First-principles data

| Compound | Space group | Case | observed | Functional | Remark | Result |
|---|---|---|---|---|---|---|
| CsLiMgO2 | C2/m, monoclinic | - | - | evGW0@r²SCAN | - | calculated smallest direct gap 5.842 eV |
| Li2GeSeTe | P21/m | - | - | SCAN+rVV10 | - | calculated smallest direct gap 1.327 eV |
| WMo2Se2Te4 | P-6m2 | - | - | rVV10 | - | calculated smallest direct gap 0.553 eV |
| AgCuCdSnSeS3 | P1, triclinic | - | - | DFT-PBEsol | doubtful: the gap is so narrow that the bands may be crossed or inverted | calculated smallest direct gap 0.058 eV |
| ordered Mg0.4Hg0.2Zn0.4Te | R3m, rhombohedral | +4.5% shear strain between [0001] and [11-20] | - | DFT-PBEsol | - | calculated smallest direct gap 0.584 eV |
| KNa4CuO2Se | P4/mmm, tetragonal | - | - | DFT-HSE06 | - | calculated smallest direct gap 2.962 eV |
| LiVN2 | I-42d, tetragonal | - | - | DFT-HSE06 | - | calculated smallest direct gap 2.735 eV; hole mass (harmonic mean over directions) 1.306 m_e; shear modulus (Hill average) 54.85 GPa; Young's modulus (Hill average) 137.8 GPa; elastic constant C11 151.4 GPa; elastic constant C12 40.73 GPa |
| Mg3Ga2O6 | R3m, rhombohedral | -0.8% biaxial strain in the (0001) plane | - | r²SCANh | - | calculated smallest direct gap 4.308 eV |
| TlScCdF6 | P312, trigonal | on the lattice of CsScCdF6 | - | r²SCAN+SOC | - | calculated smallest direct gap 5.324 eV |
| ordered Sc0.8In0.2N | Immm, orthorhombic | - | - | vdW-DF-C09 | - | calculated smallest direct gap 0.750 eV |
| GeBi4Te7 | P-3m1, trigonal | -1% biaxial strain in the (0001) plane | unstrained GeBi4Te7 (P-3m1): band gap = 0.22 eV (0 K, intrinsic conductivity against temperature) | DFT-HSE06 | - | calculated smallest direct gap 1.030 eV |
| CsNaSe | P-6m2, hexagonal | on the lattice of CsNaS | - | DD-PBE0 | - | calculated smallest direct gap 3.393 eV |
| ZrGe2O6 | P-31m, trigonal | - | - | DFT-HSE06 | - | calculated smallest direct gap 5.507 eV |
| ordered Rb0.25K0.5Na0.25Br | P2/m, monoclinic | on the lattice of RbK2NaI4 | - | HSE12s | - | calculated smallest direct gap 4.900 eV |
| NS | P21/c | - | - | HLE17 | doubtful: a label or description may not fit the structure that was computed | calculated smallest direct gap 3.312 eV |
| Hf2SnS2Se4 | P3m1 | - | - | optB88-vdW | - | calculated smallest direct gap 1.286 eV |
| Li2MgGeTe4 | I-4, tetragonal | +1% biaxial strain in the (001) plane | - | optB86b-vdW | - | calculated smallest direct gap 1.348 eV |
| Na2TaBiO6 | R3, rhombohedral | - | - | DD-RSH-CAM | - | calculated smallest direct gap 4.326 eV |
| SrCa5O6 | C2/m, monoclinic | -0.5% biaxial strain in the (001) plane | - | GW (G0W0@PBEsol) | - | calculated smallest direct gap 6.004 eV |
| VBiO5 | C2/c, monoclinic | +1.5% biaxial strain in the (001) plane, other dimensions held | - | DFT-HSE06 | - | calculated smallest direct gap 2.255 eV |
| CuAu-ordered In0.5Ga0.5P | - | -1% uniaxial strain along [001] | unstrained In0.5Ga0.5P (alloy, F-43m): band gap = 1.9 eV (295 K) | DFT-HSE06 | - | calculated smallest direct gap 1.831 eV |
| lanthanum tantalate | I41/a, tetragonal | - | - | DFT (LDA) | - | calculated smallest direct gap 4.710 eV |
| ordered Cd0.8Zn0.2S0.8Se0.2 | R3m, rhombohedral | +3.6% biaxial strain in the (0001) plane, other dimensions held | - | HISS+SOC | - | calculated smallest direct gap 2.232 eV |
| ordered Hg0.25Zn0.75Se | Amm2, orthorhombic | - | - | TASK | - | calculated smallest direct gap 1.649 eV |
| In3GaP4 | Pm | - | In0.75Ga0.25P (P63mc): band gap = 1.6 eV (nanostructure, 10 K, photoluminescence assigned to band-to-band emission) | DFT-HSE06 | - | calculated smallest direct gap 1.431 eV |
| SrPdF6 | Fm-3m | +3% biaxial strain in the (001) plane | - | DFT-HSE06 | - | calculated smallest direct gap 4.422 eV; energy relative to the unstrained cell 11.11 meV/atom; mean in-plane stress, positive in tension 3.145 GPa |
| LaYCN2O2 | P3m1 | - | - | DFT (LDA) | - | calculated smallest direct gap 3.659 eV |
| ordered In0.25Ga0.25Al0.5N | P-42m, tetragonal | at 2.5 GPa | - | N12 | - | calculated smallest direct gap 2.200 eV |
| Sr2TaNbF14 | Pm | +1.5% biaxial strain in the (001) plane | - | DFT-HSE06 | - | calculated smallest direct gap 6.988 eV |
| Rb2SF4Cl2 | I4/mmm, tetragonal | on the lattice of Cs2SF4Cl2 | - | GW (G0W0@r²SCAN) | - | calculated smallest direct gap 4.902 eV |
| CaPbSe2 | R-3m, rhombohedral | - | - | DFT-HSE06 | - | calculated smallest direct gap 2.023 eV |
| Ba2InPO6 | Fm-3m | +0.75% biaxial strain in the (001) plane | - | DFT-r2SCAN | - | calculated smallest direct gap 1.058 eV |